- monoclinic C28H16N2 [C2/c, monoclinic], at 1.5 GPa: LDA calculated lowest direct bandgap 1.451 eV
- BiOI, sheet, +2.25% biaxial strain in its plane: HSE06@PBE calculated lowest direct bandgap 2.492 eV
- cubic SnRhTiLi [F-43m, cubic], lattice parameters set to LiZrRhSn values: LDA calculated lowest direct bandgap 1.363 eV
- tetragonal magnesium telluride [P4_2/mnm, tetragonal], -1% axial strain in the [100] direction: RS-DDH calculated lowest direct bandgap 3.590 eV, median photon energy hν for optical transitions 6.163 eV [observed: unstrained MgTe (F-43m): band gap = 3.5 eV (quoted in the Experimental column of Table 1)]